marcasite-type CrSb2: theory against experiment

### Volume
| source | value | notes |
|---|---|---|
| PBE+U | 25.33 Å³/atom | calculated |
| r²SCAN+rVV10 | 23.06 Å³/atom | calculated |
| DFT (LDA) | 21.13 Å³/atom | calculated |
| PBE0 | 23.46 Å³/atom | calculated |
| DFT (r2SCAN) | 23.43 Å³/atom | calculated |
| HSEsol | 22.69 Å³/atom | calculated |
| BLYP | 24.94 Å³/atom | calculated |
| DFT (PBEsol) | 21.38 Å³/atom | calculated |
| vdW-DF3-opt2 | 22.6 Å³/atom | calculated |
| B3LYP | 24.87 Å³/atom | calculated |
| rVV10 | 23.76 Å³/atom | calculated |
| hybrid DFT (HSE06) | 23.54 Å³/atom | calculated |
| RPBE | 23.83 Å³/atom | calculated |
| DFT (PBE) | 23.05 Å³/atom | calculated |
| measured | 22.59 Å³/atom | diffraction |

### Density
| source | value | notes |
|---|---|---|
| DFT (PBEsol) | 7.65 g/cm³ | calculated |
| DFT (r2SCAN) | 6.98 g/cm³ | calculated |
| r²SCAN+rVV10 | 7.09 g/cm³ | calculated |
| DFT (PBE) | 7.1 g/cm³ | calculated |
| measured | 7.24 g/cm³ | loellingite |
| measured | 7.25 g/cm³ | loellingite, 80 K |

### Debye temperature
| source | value | notes |
|---|---|---|
| PBE+U | 229 K | calculated |
| DFT (LDA) | 318 K | calculated |
| DFT (PBE) | 293 K | calculated |
| r²SCAN+D4 | 299 K | calculated |
| SCAN | 292 K | calculated |
| DFT (PBEsol) | 308 K | calculated |
| revPBE | 283 K | calculated |
| vdW-DF2 | 263 K | calculated |
| hybrid DFT (HSE06) | 284 K | calculated |
| RPBE | 279 K | calculated |
| optB86b-vdW | 299 K | calculated |
| DFT (r2SCAN) | 293 K | calculated |
| PBE0 | 291 K | calculated |
| HSEsol | 297 K | calculated |
| measured | 290 K | marcasite/loellingite type, 90 K, calorimetric, maximum of the temperature-dependent Debye temperature |
| measured | 291.1 K | single crystal, calorimetric, T^3 fit of low-temperature heat capacity |
| measured | 281 K | orthorhombic marcasite, single crystal, calorimetric, heat capacity |